{"formula": "HfTiIr2Zn2Ga2", "sg": "P-4m2", "xc": "r²SCAN+SOC", "remark": "doubtful: the gap is so narrow that the bands may be crossed or inverted", "computed energy band gap [eV]": 0.11}
{"formula": "Ba3Mg3Sb2AsH3", "sg": "R3", "xc": "hybrid DFT (HSE06)", "computed energy band gap [eV]": 2.30}
{"formula": "Sn5GeAs6", "sg": "Cm", "xc": "HSE06+D3(BJ)", "computed energy band gap [eV]": 0.58}
{"formula": "Mo2GaC", "sg": "P63/mmc", "case": "on the lattice of Hf2GaC", "xc": "DFT-PBEsol", "computed energy band gap [eV]": 0.00, "expt.": "unstrained Mo2GaC (MAX phase): band gap = 0 eV (a metal, no gap)"}
{"formula": "W2TiSiC4", "sg": "P3m1", "xc": "HISS", "computed energy band gap [eV]": 0.00}
{"formula": "MgCdZnSe3", "sg": "Imm2", "xc": "hybrid DFT (HSE06)", "computed energy band gap [eV]": 2.33}
{"formula": "VWCN", "sg": "P3m1", "case": "+0.8% uniaxial strain along [11-20]", "xc": "vdW-DF-cx", "computed energy band gap [eV]": 0.00}
{"formula": "CsRbLi4BiSb", "sg": "Pmm2", "case": "at 4 GPa", "xc": "DFT (r2SCAN)", "computed energy band gap [eV]": 1.26}
{"formula": "In2Al3As2Sb3", "sg": "R3m", "xc": "GW (G0W0 from r²SCAN)", "remark": "doubtful: the result may have an error that comes from the set-up or the analysis", "computed energy band gap [eV]": 1.05}
{"formula": "Mg5S3Se2", "sg": "I-4m2", "xc": "DFT (LDA)", "computed energy band gap [eV]": 2.85}
{"formula": "Sc2Ti2O7", "sg": "C2/m", "case": "on the lattice of Sc2Si2O7", "xc": "PBE0", "computed energy band gap [eV]": 6.18}
{"formula": "Ti5Te", "sg": "C2/m", "case": "on the lattice of Zr5Te", "xc": "SOGGA", "remark": "doubtful: it relaxed to a cell whose proportions differ from the given one's by over 8%", "computed energy band gap [eV]": 0.00}
{"formula": "rhombohedral La2MnNiO6", "xc": "PBEsol+SOC", "computed energy band gap [eV]": 0.42, "expt.": "La2MnNiO6 (P21/c): band gap = 1.4 eV"}
{"formula": "antifluorite Li2S", "sg": "Fm-3m", "xc": "hybrid DFT (HSE06)", "computed energy band gap [eV]": 4.33}
{"formula": "GeCrTe3", "sg": "R-3", "xc": "N12-SX", "computed energy band gap [eV]": 0.87, "expt.": "band gap = 0.6 eV (indirect, approximate)"}
{"formula": "GdRbS2", "sg": "R-3m", "xc": "B1WC", "computed energy band gap [eV]": 2.92, "expt.": "GdRbS2 (R-3m): optical gap = 3.86 eV (at room temperature, from photoluminescence excitation spectra, on an Eu-doped single crystal)"}
{"formula": "Al2PSb", "sg": "P3m1", "xc": "hybrid DFT (HSE06)", "computed energy band gap [eV]": 0.94}
{"formula": "Sb2OSSe", "sg": "C2/m", "xc": "HSE06+D3(BJ)", "computed energy band gap [eV]": 1.37}
{"formula": "scandium sesquiselenide", "sg": "R-3c", "xc": "hybrid DFT (HSE06)", "computed energy band gap [eV]": 2.01, "expt.": "Sc2Se3 (Fddd): band gap = 2.13 eV"}
{"formula": "Fe7Al2", "sg": "P-3m1", "case": "+3.6% biaxial strain in the (0001) plane", "xc": "optB88-vdW", "computed energy band gap [eV]": 0.00}
{"formula": "BaSrMgMoO6", "sg": "F-43m", "case": "at 5 GPa", "xc": "DD-r²SCANH", "computed energy band gap [eV]": 4.24}
{"formula": "Ta3W2", "sg": "I4/mmm", "case": "on the lattice of Ta3Nb2", "xc": "HISS", "computed energy band gap [eV]": 0.00}
{"formula": "rhombohedral dibismuth triselenide", "case": "-4.5% uniaxial strain along [0001]", "xc": "MVS", "computed energy band gap [eV]": 0.74, "expt.": "unstrained Bi2Se3 (quintuple-layer structure, R-3m): band gap = 0.3 eV (ARPES)"}
{"formula": "HfTiGe2O8", "sg": "Pmmm", "xc": "DD-RSH-CAM", "computed energy band gap [eV]": 4.23}